cubic Be₄RhGe [F-43m, cubic]
functional: r²SCAN
volume per atom: 9.8 Å^3/atom

hexagonal Mn₃V₃B₂C [P-62m, hexagonal]
functional: GGA-PBE
volume per atom: 9.4 Å^3/atom

monoclinic FeMnF₆ [C2, monoclinic]
functional: r2SCAN+U
volume per atom: 12.6 Å^3/atom

orthorhombic MnFeO₄H₂ [Fdd2, orthorhombic]
functional: PBE+U
volume per atom: 8.7 Å^3/atom

HfCl2 [Pnma]
functional: GGA-PBE
volume per atom: 25.8 Å^3/atom

orthorhombic PtK₂As₂ [Cmcm, orthorhombic], spin-restricted
functional: r²SCAN
volume per atom: 28.1 Å^3/atom

tetragonal InCsH₄ [I-42m, tetragonal]
functional: r²SCAN
volume per atom: 24.8 Å^3/atom

trigonal MgLi₂S₂ [P-3m1, trigonal]
functional: HSE
volume per atom: 16.0 Å^3/atom

rhombohedral Li₂GeIrO₆ [R3, rhombohedral]
functional: r²SCAN
volume per atom: 10.2 Å^3/atom

cristobalite-like GeSe₂ [I-42d, tetragonal]
functional: HSEsol
volume per atom: 27.0 Å^3/atom

hexagonal Zr₃Sc₃C₂S₄ [P-6m2, hexagonal]
functional: r²SCAN
volume per atom: 16.2 Å^3/atom

orthorhombic PdCa₂N₂ [Immm, orthorhombic]
functional: HSEsol
volume per atom: 14.7 Å^3/atom

Na2TiO3 [C2/c]
functional: r²SCAN
volume per atom: 10.9 Å^3/atom

orthorhombic CaSrSi [Pnma, orthorhombic]
functional: LAK
volume per atom: 30.3 Å^3/atom
experimental value: volume 30.63 Å³/atom (diffraction)

hexagonal Ga₂Mg [P6/mmm, hexagonal]
functional: r²SCAN
volume per atom: 18.1 Å^3/atom
experimental value: Ga2Mg (P63/mmc): volume 19.01 Å³/atom (diffraction)

rhombohedral ZrMgF₆ [R-3, rhombohedral]
functional: r2SCAN0
volume per atom: 15.6 Å^3/atom